Simulation summary

Crystal  Space group  Case  Functional  Remark  Result  observed
PbSnSe2  P21/c  temperature: 600, bands: hse06, carriers: electrons, doping: 19  strained cells' stresses (r²SCAN+rVV10)  -  AMSET input longitudinal modulus 56 GPa  -
tetragonal Ti$_{2}$Nb$_{3}$Co$_{4}$CuGe$_{5}$  I-4m2, no. 119  -  r2SCAN  -  mean atomic volume 15.1 Å3/atom  -
triclinic CsLuSnS$_{4}$  P-1, no. 2  -  HSEsol  -  ε$_{∞}$ 4.48; wavenumber of the lowest optical phonon at the Γ point 36 cm^-1; highest Γ-point phonon frequency including LO–TO splitting 336 cm^-1  -
La2Si2P5H  P21  -  r2SCAN  -  compression modulus 66 GPa  -
orthorhombic Ba$_{2}$IrB  Cmcm, no. 63  -  r2SCAN  -  transport spin polarisation P$_{t}$ (negative for minority spin) 0.00 %; minimum plasma energy ħω_p over all directions 1.77 eV; largest principal plasma frequency 5.47 eV; resistivity × mean free path (ρλ) 20.8 10⁻¹⁶ Ω m²; ρ × λ (best axis) 9.1 10⁻¹⁶ Ω m²; worst-axis ρλ product 61.8 10⁻¹⁶ Ω m²  -
orthorhombic LaTaO$_{4}$  Pca2$_{1}$, no. 29  -  r2SCAN  -  total magnetic moment per atom 0.00 μB/atom  -
monoclinic CrTiO$_{2}$N  Cc, no. 9  temperature: 300  Boltzmann equation in r²SCAN  -  mean ratio of phonon line width to phonon frequency at 300 K (DFT-BTE, r2SCAN) 0.99 %; proportion of κ$_{L}$ due to wave-like phonon tunnelling at 300 K (Boltzmann equation, r2SCAN) 1.89 %  -
orthorhombic MgAuSeI  Pmc2$_{1}$, no. 26  -  HSEsol  -  theoretical minimum direct band gap 3.88 eV; theoretical energy gap including spin-orbit interaction 3.59 eV; calculated density 5.57 g/cm³; E$_{hull}$ (compound itself excluded from the hull) 89 meV/atom  -
orthorhombic Au$_{2}$Zn$_{3}$(131) slab  Fdd2, no. 43  -  r²SCAN+rVV10  -  γ$_{surf}$ 1.10 J m⁻²  -
tetragonal CaSm$_{2}$Se$_{4}$(211) slab  I-42d, no. 122  -  r2SCAN  -  γ$_{surf}$ 0.63 J m⁻²  -
MgIn  I41/a  (100) surface  r2SCAN  -  work function 3.90 eV  -
tetragonal Ti$_{4}$Os$_{3}$  I4/mmm, no. 139  -  r2SCAN  -  transport spin polarisation P$_{t}$ (negative for minority spin) 0.00 %; minimum plasma energy ħω_p over all directions 2.59 eV; largest principal plasma frequency 3.97 eV; resistivity × mean free path (ρλ) 16.7 10⁻¹⁶ Ω m²; ρ × λ (best axis) 13.4 10⁻¹⁶ Ω m²; worst-axis ρλ product 32.5 10⁻¹⁶ Ω m²  -
orthorhombic SrHgSiS$_{4}$  Pnn2, no. 34  -  r²SCAN+rVV10  -  modulus of elasticity in shear 22 GPa; Young's modulus 56 GPa  -
Cd3Ni2InO6  C2/m  -  r2SCAN  -  theoretical band gap 0.00 eV  -
CuAuAs2Te2  P21/c  -  AMSET without the carriers' screening of phonons (r²SCAN's bands fitted to HSE06's, with spin-orbit coupling)  -  Seebeck coefficient calculated with AMSET at 600 K and an electron concentration of 10¹⁹ cm⁻³ -301 uV/K; Fröhlich scattering rate for electrons in the pristine material at 600 K 7.1 per ps  -
tetragonal ZnGaAl$_{2}$(212) slab  P4/mmm, no. 123  -  r²SCAN+rVV10  -  γ$_{surf}$ 0.92 J m⁻²  -
CoNi4Be8  P2/m  -  r2SCAN  -  modulus of elasticity in shear 107 GPa; Young's modulus 268 GPa  -
monoclinic CaAlNbO$_{5}$  Cc, no. 9  -  HSE06  -  theoretical band gap 4.85 eV  -
BaLa2Mn3Sn3  P4/nmm  -  r2SCAN  the magnetic order is undecided  largest atom-resolved magnetic moment 4.20 Bohr magnetons; magnetization 0.00 T; absolute DOS spin polarization at E$_{F}$ 0.00 %; energy by which FM order is favored over the best competing order -104 meV per magnetic atom  -
tetragonal Ni$_{3}$PtZn$_{4}$  I4/mmm, no. 139  -  r2SCAN  -  E$_{f}$ -0.33 eV per atom  -
Cd2AsBr  P2/m, #10  -  r²SCAN+rVV10  -  calculated density 5.52 g/cm³; cohesive energy E$_{c}$ 2.27 eV per atom  -
BiScGaO4  R-3m  (01-12) surface  r2SCAN  -  work function 3.50 eV  -
cubic NaFe$_{2}$Rh$_{3}$O$_{8}$  P4$_{3}$32, no. 212  temperature: 300, grain: 50, mass of: Na, mass: 6.9  Boltzmann equation in r²SCAN+U, with Na's mass set to 6.9  without scattering by spins  b-axis lattice thermal conductivity κ$_{l}$ at T = 300 K from Boltzmann transport theory in r2SCAN+U, with one element assigned a different mass 31.92 W/m-K; phonon thermal conductivity in the c direction at 300 K from the BTE with r2SCAN+U force constants and an artificial mass for one element 31.92 W/m-K; r2SCAN+U mean phonon thermal conductivity κ$_{ph}$ from the Boltzmann transport equation for 50 nm grains at 300 K with the mass of one atomic species altered 6.95 W/m-K  -
Be2Mn2Al3Rh5Se16  P2/m  -  HSE06  -  theoretical band gap 1.29 eV  -
orthorhombic Cu$_{3}$TaTe$_{2}$Se$_{2}$  Cmm2, no. 35  temperature: 900, bands: hse06, carriers: electrons, doping: 19  perturbation theory (r²SCAN)  -  high-frequency dielectric constant used as input to AMSET 7.5  -
tetragonal Na$_{5}$Ca$_{4}$(AsO$_{4}$)$_{4}$F  I-4, no. 82  -  HSE06  -  theoretical band gap 5.72 eV  -
Ag2Ge2Sb2Se5S  Pc  -  r2SCAN  with spin-orbit coupling  E$_{hull}$ (compound itself excluded from the hull) 41 meV/atom  -
orthorhombic ScSi$_{2}$  Cmcm, no. 63  -  r2SCAN  -  mean atomic volume 16.8 Å3/atom  ScSi2 (P6/mmm): volume 15.02 Å³/atom (diffraction)
orthorhombic MgHg$_{2}$S$_{3}$  Imm2, no. 44  -  AMSET without the carriers' screening of phonons (r²SCAN's bands fitted to HSE06's, with spin-orbit coupling)  -  polar optical phonon (POP) fraction of intrinsic electron scattering at 900 K 96 %; AMSET n-type PF_best/PF_worst at 900 K and the optimal doping for the best axis 1.1; maximum n-type power factor along the best axis at 900 K (AMSET) 3.5 μW/(cm K²); electron conductivity σ$_{n}$ at 900 K (10¹⁹ electrons/cm³, AMSET) 55 S/cm; electron drift mobility μ computed using AMSET at a carrier density of 10¹⁹ cm⁻³ and 900 K 34 cm2/V·s  -
orthorhombic Cs$_{2}$HgSiTe$_{4}$  Fddd, no. 70  temperature: 300, mass of: Si, mass: 72.6  Boltzmann equation in r²SCAN+rVV10, with Si's mass set to 72.6  -  average phonon linewidth-to-frequency ratio at 300 K from the r2SCAN Boltzmann transport equation with the mass of one element modified 10.4 %  -
hexagonal SnSb$_{2}$  P6/mmm, no. 191  -  r²SCAN+rVV10  -  theoretical band gap 0.00 eV  -
tetragonal MoTc$_{2}$Si  P4$_{2}$/mmc, no. 131  -  r2SCAN  -  mean atomic volume 14.0 Å3/atom  -